formula  symmetry  system  method  remark  volume [Å³/atom]  expt.
CsBaI3  Pnma  -1.5% uniaxial strain along [001]  MACE-MPA-0+D3(BJ) (machine-learned potential)  -  48  -
Zr2HfCN2  I4/mmm  -  MACE-MPA-0 (machine-learned potential)  -  12  -
SnCd3Se3Te  P4mm, no. 99  -  DFT-LDA  -  24  -
wurtzite silicon carbide  -  at 15 GPa  GGA-PBE  -  10  SiC (P63mc) at ambient pressure: volume 10.34 Å³/atom (diffraction)
CaSrO2  P4/mmm  -  GGA-PBEsol  -  17  -
MgSn2ZnO4  P4mm, no. 99  -  SevenNet-0+D3(BJ) (machine-learned potential)  -  14  -
Ti2MoN3  Immm, no. 71  at 8 GPa  MACE-MPA-0 (machine-learned potential)  -  9  -
TiTaGe2Si2  C2  -  SevenNet-l3i5 (machine-learned potential)  -  15  -
CaIn  Pm-3m  -1% uniaxial strain along [111]  r²SCAN  -  28  -
CoNi3SiGe3  Pm, no. 6  -  AM05  -  13  -
V6FePd  Pm-3  -  SevenNet-l3i5 (machine-learned potential)  -  13  -
Cd3Zn5S5Se3  Cm  -  GGA-PBE  -  24  -
Co2Ni  Cm, no. 8  +1% uniaxial strain along [001]  PET-OMat-S (machine-learned potential)  -  11  -
BAlPBi  R3m, no. 160  at 4 GPa  PET-OMAD-S (machine-learned potential)  -  18  -
NbBiCl  P3m1, no. 156  -  PBE+D3(BJ)  -  23  -
Sn7Si5  P3m1, no. 156  +1.2% uniaxial strain along [11-20]  SevenNet-l3i5 (machine-learned potential)  -  29  -
ordered Hf0.75Ti0.25O2  P2/m, no. 10  -  GGA-PBE  -  12  -
WTeMo2O12  Imm2, no. 44  -  DFT-LDA  -  13  -
TlGaCl2Br2  C2/m, no. 12  -  DFT-LDA  -  25  -
ordered Si0.5Ge0.5  P63/mmc, no. 194  -  GFN1-xTB (tight binding)  -  19  -
Hg2SSe  P3m1  -  PET-MAD-S 1.6 (machine-learned potential)  -  28  -
Zn2GeSiN4  P21, no. 4  -  GGA-PBE  -  11  -
wurtzite GaN  P63mc  -  PW91  -  12  volume 11.52 Å³/atom (diffraction)
Ni2CoSn  F-43m  -  MACE-MPA-0 (machine-learned potential)  not the ground state  13  -
CaH2  Fm-3m  at 1.5 GPa  vdW-DF-C09  -  13  CaH2 (Pnma) at ambient pressure: volume 12.23 Å³/atom (293 K, diffraction)
ZnCdIn4Se8  C2, no. 5  -  r²SCAN  -  28  -
rock-salt cadmium sulphide  -  -  DFT-LDA  -  19  CdS (F-43m): volume 24.81 Å³/atom (diffraction)
BaCaTi2O6  P4/mmm, no. 123  -1.6% uniaxial strain along [110]  CHGNet 0.3.0 (machine-learned potential)  -  12  -
ordered Ge0.75Si0.25  P63mc, no. 186  -  GGA-PBE  -  23  -
Na2V3S6Te  P-62m, no. 189  -  r²SCAN  -  19  -
Ag3Au3Sb2  R3m, no. 160  -  GGA-PBEsol  -  19  -
ScHg3C  Pm-3m, no. 221  -  SCAN  -  20  -